Simulation summary

When cubic BeHg3S4 in P-43m, No. 215 is calculated with DFT (PBEsol), the lowest optical phonon at the zone centre (negative if imaginary) is 26.60 cm⁻¹ and the birefringence (extraordinary less ordinary index) is 0.000. Experiment gives Sr3SnO (Pm-3m) a = 5.12 Å (perovskite type, X-ray diffraction) and a density of 4.78 g/cm³ (perovskite type). When antiperovskite Sr3SnO is calculated with DFT (r2SCAN), the lattice constant a is 5.147 Å, the density is 4.843 g/cm³, the mean distance to the nearest neighbour is 2.786 Å, the shortest distance from Sn to its first shell of neighbours is 3.639 Å and the longest distance from Sn to its first shell of neighbours is 3.639 Å. Experiment gives Al2Si2O7 (high-pressure phase) a refractive index of 1.757 (at 589 nm, mean index, synthesised above about 100 kbar, possible OH content). We ran HSE06+BSE on monoclinic Al2Si2O7 in C2/m, No. 12 (in the Sc2Si2O7 lattice) and found that its refractive index at 589 nm with excitons is 1.831. When monoclinic RbKS5 in Cm, No. 8 (under 3 GPa) is calculated with DFT (PBEsol) (remark: doubtful), the mean electronic relative permittivity is 5.141 and the long-wavelength refractive index (mean over directions) is 2.267. We ran PBEsol+D3(BJ) on monoclinic ZnCd2O3 in Cc, No. 9 and found that its computed band gap is 0.00 eV. When MgPb2SnSe4 in P2/m is calculated with DFT (r2SCAN), the energy of formation is -0.77 eV per atom. When trigonal Ga3Al2BP6 in P3m1, No. 156 (in the Ga3Al2BAs6 lattice) is calculated with HISS, the computed band gap is 1.69 eV. When BaTiS3 (P63/mmc) is measured, the bulk modulus is 55.4 GPa (powder, synchrotron XRD in a diamond anvil cell). We ran DFT (PBEsol) on monoclinic BaTiS3 in C2/m, No. 12 and found that its bulk modulus is 49 GPa. When orthorhombic K3Br2Cl in Cmcm, No. 63 is calculated with DFT (r2SCAN), the energy of formation is -2.10 eV per atom. We ran DFT (PBEsol) on Ga2Al2PSb3 in Pmm2 and found that its bulk modulus is 59 GPa. We ran DFT (PBEsol) on D019 Fe3Ga ([0001] axis strained uniaxially by +0.8%) (remark: without LO-TO splitting) and found that its top optical phonon is 304 cm⁻¹. When monoclinic MgWSe4 in C2/c, No. 15 is calculated with evGW0@r2SCAN, the computed band gap is 0.85 eV. When TaWSe3Te in P3m1 is calculated with r2SCAN+D3(BJ), the lowest optical phonon at the zone centre (negative if imaginary) is 20.01 cm⁻¹. When InGaAl2P4 in P-42m (+1.6% uniaxial strain along [001]) is calculated with PET-OMAD-S (machine-learned potential), the lowest optical phonon at the zone centre (negative if imaginary) is 68.07 cm⁻¹. When cubic RuPdAs in F-43m, No. 216 is calculated with optB86b-vdW, the volume is 15.9 Å³ per atom. Measurements on unstrained CdS (greenockite, P63mc) find a band gap of 2.4 eV. We ran hybrid DFT (HSE06) on rhombohedral CdS in R3m, No. 160 (+2.25% biaxial strain in (0001), no Poisson relaxation) and found that its computed smallest direct gap is 2.029 eV, its energy relative to the unstrained cell is 10.46 meV/atom and its mean in-plane stress, positive in tension is 2.791 GPa. We ran DFT (r2SCAN) on monoclinic Rb2YSbTe4 in P2/m, No. 10 and found that its computed band gap is 1.47 eV. We ran DFT (PBEsol) on cubic NbCoPb in F-43m, No. 216 (in the NbIrPb lattice) and found that its computed band gap is 0.88 eV. When monoclinic Fe2As2O7 in C2/m, No. 12 is calculated with DFT (PBEsol), the net moment is 0.73 μB per atom. When Re2FeAl in Pmmm is calculated with DFT (PBEsol), the lattice constant a is 3.035 Å, the lattice constant b is 4.186 Å, the lattice constant c is 4.193 Å, the density is 14.19 g/cm³, the mean distance to the nearest neighbour is 2.585 Å and the mean distance from Re to its 14 nearest neighbours is 2.758 Å. We ran DFT (PBEsol) on hexagonal CaHOI in P63mc, No. 186 (under 1.5 GPa) and found that its lowest optical phonon at the zone centre (negative if imaginary) is 40.09 cm⁻¹, its mean electronic relative permittivity is 4.021, its long-wavelength refractive index (mean over directions) is 2.005 and its birefringence (extraordinary less ordinary index) is -0.050. We ran DFT (LDA) on cubic ScNi4Cu in F-43m, No. 216 (under 4 GPa) and found that its volume is 11.4 Å³ per atom. We ran DFT (r2SCAN) on c-BN (+1.5% shear deformation between [110] and [001]) and found that its mean distance to the nearest neighbour is 1.554 Å, its shortest distance from N to its first shell of neighbours is 1.554 Å and its longest distance from N to its first shell of neighbours is 1.575 Å. We ran DFT (r2SCAN) on La2AuAg3 in Pmm2 (at 4 GPa) and found that its density of states within about 0.2 eV of the Fermi level is 0.807 states/eV per atom.